Simulation summary

Calculations on CaScRuH6 in F-43m with DFT-r2SCAN yield a D_calc of 3.82 g/cm³, an energy relative to competing phases of 72 meV per atom, an atomization energy per atom of 3.50 eV atom⁻¹ and a DOS(EF) of 0.41 per eV per atom.

With DFT-r2SCAN, we obtain for IrNiLa2B2 in P21 a ρ(300 K) for 8 nm × 8 nm wire from r2SCAN of 134.0 uOhm cm.

Calculations on MgAgLuTe3 in R3m with perturbation theory (r2SCAN) yield an electronic dielectric constant supplied to AMSET of 8.3.

With DFT-r2SCAN, we obtain for Pd12P2H5 in Pmm2 a D_calc of 9.79 g/cm³, an energy relative to competing phases of 44 meV per atom, an atomization energy per atom of 3.79 eV atom⁻¹ and a DOS(EF) of 0.36 per eV per atom.

With DFT-r2SCAN, we obtain for Al2Hg2Sb2TeSe in Cmm2 a heat of formation of -0.26 eV atom⁻¹.

Calculations on K8CsBr in P3m1 with optB86b-vdW yield a D_calc of 1.32 g/cm³, an energy relative to competing phases of 32 meV per atom and a DOS(EF) of 0.66 per eV per atom.

With r2SCAN+rVV10, we obtain for ZnIn in R-3m a bulk modulus of 59 GPa.

With DFT-r2SCAN, we obtain for Au5Rb in P6/mmm a heat of formation of -0.21 eV atom⁻¹.

With HSE06 with spin-orbit coupling where it matters, over all directions, we obtain for MgAs2Br2 in R-3m an effective mass of electrons of 0.36 mₑ.

With DFT-r2SCAN, we obtain for Mo19Si5 in Pmmm a heat of formation of -0.23 eV atom⁻¹.

Calculations on Ga2AlN3 in P3m1 with DFT-HSE06 yield a theoretical Eg of 3.28 eV. In the lab, Ga2AlN3 (alloy, P63mc) shows a band gap of 4.09 eV (film, photoluminescence peak).

With DFT-r2SCAN, we obtain for Pt2Li2As in C2/c a heat of formation of -0.63 eV atom⁻¹.

Calculations on AlHg2CuS4 in I-4 with DFT-HSE06 yield a HSE06 Fermi surface complexity factor for electrons of 0.9, a HSE06 conduction-band effective mass in the light-mass direction of 0.16 mₑ, a maximum eigenvalue of the electron effective mass tensor at the HSE06 level of 0.19 mₑ, a min[E_CB2(k) − E_CB1(k)] for k near the CBM (HSE06) of 1.81 eV, an assured HSE06 conduction-band complexity factor of 0.9 and an assured electron density-of-states effective mass (HSE06) of 0.16 mₑ.

With DFT-r2SCAN, we obtain for Tl3Ti(AsO4)3 in P213 a heat of formation of -1.53 eV atom⁻¹.

Calculations on PrEu2TaO6 in P21/c with DFT-HSE06 yield a HSE06 fully quasi-harmonic mean linear CTE at room temperature of 8.6 ppm/K and a proportion of the positive thermal expansion contribution cancelled by negative-Grüneisen phonons at room temperature in HSE06 of 0.00 %.

Calculations on CaLu2O4 in Fd-3m (temperature: 300) with DFT-r2SCAN yield a lattice thermal conductivity along the most conductive direction at room temperature (BTE, r2SCAN) of 14.75 W/mK, a lattice contribution to the thermal conductivity at room temperature (directional average, single isotope per element, r2SCAN + BTE) of 14.78 W/mK, a proportion of heat-carrying phonon scattering due to four-phonon interactions in an r2SCAN BTE calculation at room temperature of 3.4 %, a phonon MFP at 50% of cumulative κL at room temperature from the Boltzmann transport equation with r2SCAN of 168.4 nm, a lattice thermal conductivity κa at room temperature from r2SCAN BTE calculations of 14.75 W/mK and a lattice thermal conductivity along the b axis at room temperature (BTE, r2SCAN) of 14.75 W/mK.

With DFT-PBEsol, we obtain for CaThH4 in P4/mmm a net magnetization of 0.00 μB per atom.

Calculations on the (201) surface of Nb6InSb in Pm-3 with DFT-PBEsol yield a workfunction of 4.19 eV.

With DFT-r2SCAN, we obtain for BeMgSiO4 in Pnma a r2SCAN high-frequency relative permittivity of 2.80.

Calculations on Ni2ScYSb2 in P-4m2 (temperature: 300) with DFT-HSE06 yield a κph at room temperature along the most thermally conductive direction, from the BTE at the HSE06 level of 9.22 W/mK, a mean phonon thermal conductivity κph at room temperature for isotopically pure material (Boltzmann transport, HSE06) of 9.02 W/mK, a four-phonon scattering fraction for heat-carrying phonons at room temperature (BTE, HSE06) of 6.8 %, a HSE06 BTE mean free path Λ50 at 50% thermal conductivity accumulation at room temperature of 26.8 nm, a BTE-calculated a-axis lattice thermal conductivity κL at room temperature at the HSE06 level of 9.22 W/mK and a κ_lat along the b axis at room temperature from the phonon Boltzmann equation in HSE06 of 9.22 W/mK.

Calculations on Ag2BaTe2 in Pnma with HSE06+D3 yield a net magnetization of 0.00 μB per atom.

With DFT-HSE06, we obtain for cooperite (platinum monosulfide) a net magnetization of 0.00 μB per atom.

Calculations on Ni2YSi2 in I4/mmm with DFT-r2SCAN yield a D_calc of 5.89 g/cm³, an energy relative to competing phases of -60 meV per atom, an atomization energy per atom of 5.43 eV atom⁻¹ and a DOS(EF) of 0.60 per eV per atom.

Calculations on yttrium molybdate in C2/c (temperature: 300) with DFT-r2SCAN yield a maximum over directions of the r2SCAN lattice thermal conductivity (LTC) at room temperature of 1.41 W/mK, a lattice contribution to the thermal conductivity at room temperature (directional average, single isotope per element, r2SCAN + BTE) of 1.31 W/mK, a proportion of heat-carrying phonon scattering due to four-phonon interactions in an r2SCAN BTE calculation at room temperature of 15.2 %, a phonon MFP at 50% of cumulative κL at room temperature from the Boltzmann transport equation with r2SCAN of 3.3 nm, a lattice thermal conductivity κa at room temperature from r2SCAN BTE calculations of 1.40 W/mK and a lattice thermal conductivity along the b axis at room temperature (BTE, r2SCAN) of 1.30 W/mK.